H_{i} in In4Bi3S10 (P-1) was studied in r2SCAN with HSE06 band edges, where its transition level above valence band (+1/-1) equals 1.31 eV and its transition level below conduction band (+1/-1) equals 0.27 eV.
kyawthuite (BiSbO4) (C2/c) was studied in DFT (r2SCAN), where its volume equals 13.1 Å³ per atom. Measurements on BiSbO4 (C2/c) find a volume of 12.86 Å³/atom (293 K, diffraction).
Within hybrid DFT (HSE06), the (110) AlMg2AgS4 surface (I-42m) (S-terminated, with 2 Mg beneath, from the bulk band edges) is found to have an ionization energy of 6.73 eV.
Sn_{Ag} in SnAg2GeS4 (Pmn21) (optimal growth conditions for forming the defect) was studied in r2SCAN with HSE06 band edges (remark: further charges may be stable), where its formation energy with Fermi level at valence band top (charge +3) equals 0.10 eV, its formation energy with Fermi level at valence band top (charge +2) equals -0.05 eV and its formation energy with Fermi level at valence band top (charge +1) equals -0.07 eV.
Within DFT (r2SCAN), the (010) surface of γ-CuMoO4 (P-1) (ending in O over O, Cu, MoO and O, from the bulk band edges) is found to have an ionization energy of 6.90 eV.
Within DFT (r2SCAN), a random solid solution of In0.1Sc0.9TaO4 (P2/c) is found to have a mean nearest neighbour distances (In–O) of 2.16 Å and a mean nearest neighbour distances (Sc–O) of 2.12 Å.
Within DFT (r2SCAN), the (11-1) MgCa2Li4Si2N6 surface (C2/m) (Li-terminated, with LiCaN beneath, from the bulk band edges) is found to have an ionization energy of 3.81 eV.
The (110) surface of ZnSnP2 (P-4m2) (ending in half a plane of P over ZnSn) was studied in DFT (r2SCAN), where its outer atoms move out from slab middle (P) equals 0.00 Å.